PBE gives Ti2CN [R-3m] a lattice parameter a of 3.030 angstrom and a cell parameter along the c axis of 14.91 angstrom.
PBEsol gives Ba2PCl [R-3m] a lattice parameter a of 4.601 angstrom and a cell parameter along the c axis of 22.43 angstrom. Experimentally, it has a = 4.631, c = 22.71 Å (diffraction).
PBE predicts that an Al substitutional on Si (site 2 of 2) in C2SiW [P3m1, no. 156] (1 of 8 replaced) has a lattice parameter a of 3.141 angstrom, a cell parameter along the c axis of 11.07 angstrom, a ⟨d⟩ from the doped site to its 4 NNs of 2.012 angstrom and a relative change in mean atomic volume of 1.004 %.
PBEsol predicts that a Si substitutional on As (site 2 of 2) in ordered GaP0.25As0.5Sb0.25 [R3m, no. 160] (dopant: Si, 12.5%) has a lattice parameter a of 4.019 angstrom, a cell parameter along the c axis of 39.94 angstrom, a ⟨d⟩ from the doped site to its 4 NNs of 2.369 angstrom and a relative change in mean atomic volume of -0.639 %.
LDA gives ordered In0.2Ga0.4Al0.4As [Imm2, no. 44] a lattice parameter a of 4.036 angstrom, a b lattice parameter of 4.040 angstrom, a cell parameter along the c axis of 28.53 angstrom, a mass per unit volume of 4.875 g/cm³, an average nearest-neighbor distance of 2.457 angstrom and a shortest interatomic distance of 2.437 angstrom.
PBE gives a N substitutional on O (site 2 of 2) in zinc tin trioxide [R32, no. 155] (1 of 24 replaced) a lattice parameter a of 5.355 angstrom, a cell parameter along the c axis of 14.40 angstrom, a ⟨d⟩ from the doped site to its 4 NNs of 2.173 angstrom and a relative change in mean atomic volume of 0.221 %.
r2SCAN gives a Ga substitutional on Si in C2HfSi [R3m, no. 160] (1 of 7 replaced) a lattice parameter a of 3.325 angstrom, a cell parameter along the c axis of 16.62 angstrom, a ⟨d⟩ from the doped site to its 4 NNs of 2.146 angstrom and a relative change in mean atomic volume of 1.211 %.
PBE gives ordered In0.75Ga0.25Sb [Cm, no. 8] a lattice parameter a of 15.32 angstrom, a b lattice parameter of 4.629 angstrom, a cell parameter along the c axis of 7.990 angstrom, a mass per unit volume of 5.367 g/cm³, an average nearest-neighbor distance of 2.785 angstrom and a conventional unit-cell parameter β of 100.1 degrees.
r2SCAN predicts that a Br substitutional on Te in a sheet of indium(II) telluride (1 of 18 replaced) has a lattice parameter a of 4.350 angstrom, a vertical distance between the top and bottom atoms of 5.589 angstrom, a ⟨d⟩ from the doped site to its 3 NNs of 2.872 angstrom and a change in the in-plane area per atom of 0.557 %.
PBE gives a C substitutional on N (site 5 of 6) in Al2GaN3 [P3m1, no. 156] (1 of 24 replaced) a lattice parameter a of 3.157 angstrom, a cell parameter along the c axis of 15.39 angstrom, a ⟨d⟩ from the doped site to its 4 NNs of 1.966 angstrom and a relative change in mean atomic volume of 0.534 %.
PBE gives YScN2 [C2/m] a lattice parameter a of 11.06 angstrom, a b lattice parameter of 3.339 angstrom, a cell parameter along the c axis of 5.799 angstrom, a mass per unit volume of 5.098 g/cm³, an average nearest-neighbor distance of 2.304 angstrom and a conventional unit-cell parameter β of 100.1 degrees.
PBE gives SbFeO3 [R3m] a lattice parameter a of 5.680 angstrom and a cell parameter along the c axis of 7.235 angstrom.
r2SCAN gives an Al substitutional on Sn in ordered Sn0.1Si0.9 [R3m, no. 160] (1 of 4 replaced) a lattice parameter a of 3.901 angstrom, a cell parameter along the c axis of 48.33 angstrom, a ⟨d⟩ from the doped site to its 4 NNs of 2.418 angstrom and a relative change in mean atomic volume of -1.109 %.
PBEsol predicts that B6Mg2W [P6/mmm, no. 191] has a lattice parameter a of 3.013 angstrom and a cell parameter along the c axis of 10.47 angstrom.
PBEsol gives Al3Cu5 [C2/m, no. 12] a lattice parameter a of 10.91 angstrom, a b lattice parameter of 2.775 angstrom and a cell parameter along the c axis of 8.647 angstrom.
PBEsol predicts that an Ir substitutional on Pt in Al2CuPt [P4/mmm, no. 123] (dopant: Ir, 25%) has a lattice parameter a of 4.109 angstrom, a cell parameter along the c axis of 3.216 angstrom, a ⟨d⟩ from the doped site to its 12 NNs of 2.688 angstrom and a relative change in mean atomic volume of -0.708 %.
PBE gives a Hf substitutional on Zr in ordered Zr0.5Ti0.5Si2 [F222, no. 22] (dopant: Hf, 25%) a lattice parameter a of 4.958 angstrom, a b lattice parameter of 8.496 angstrom, a cell parameter along the c axis of 8.795 angstrom, a ⟨d⟩ from the doped site to its 10 NNs of 2.761 angstrom and a relative change in mean atomic volume of -0.422 %.
PBE+D3(BJ) predicts that a Ga substitutional on In (site 2 of 6) in In6SSe2Te3 [P3m1, no. 156] (1 of 24 replaced) has a lattice parameter a of 4.157 angstrom, a cell parameter along the c axis of 25.19 angstrom, a ⟨d⟩ from the doped site to its 4 NNs of 2.574 angstrom and a relative change in mean atomic volume of -0.705 %.
PBEsol gives InN7Sc6 [C2/m, no. 12] a lattice parameter a of 13.86 angstrom, a b lattice parameter of 3.183 angstrom and a cell parameter along the c axis of 7.773 angstrom.
PBEsol gives rhenium monosilicide [P213, no. 198] a lattice parameter a of 4.764 angstrom. Measurements on it find a = 4.775 Å (powder).
PBEsol predicts that Ir substituting for Ni in NiSi3P4 [I-42m] (1 in 4) has a lattice parameter a of 5.169 angstrom, a cell parameter along the c axis of 10.44 angstrom, a ⟨d⟩ from the doped site to its 4 NNs of 2.238 angstrom and a relative change in mean atomic volume of 1.104 %.
PBE+D3(BJ) gives an As substitutional on Se (next to 3 W) in Se4TaW [P-6m2, no. 187] (1 of 16 replaced) a lattice parameter a of 3.358 angstrom, a cell parameter along the c axis of 12.56 angstrom, a ⟨d⟩ from the doped site to its 3 NNs of 2.550 angstrom and a relative change in mean atomic volume of -0.759 %.
r2SCAN gives As substituting for P (next to 3 Ru and 6 Zr) in h-ZrRuP [P-62m] (11.1% As) a lattice parameter a of 6.472 angstrom, a cell parameter along the c axis of 3.811 angstrom, a ⟨d⟩ from the doped site to its 9 NNs of 2.697 angstrom and a relative change in mean atomic volume of 0.897 %.
r2SCAN gives GeSiTi [F222, no. 22] a lattice parameter a of 4.897 angstrom, a b lattice parameter of 8.431 angstrom and a cell parameter along the c axis of 8.653 angstrom.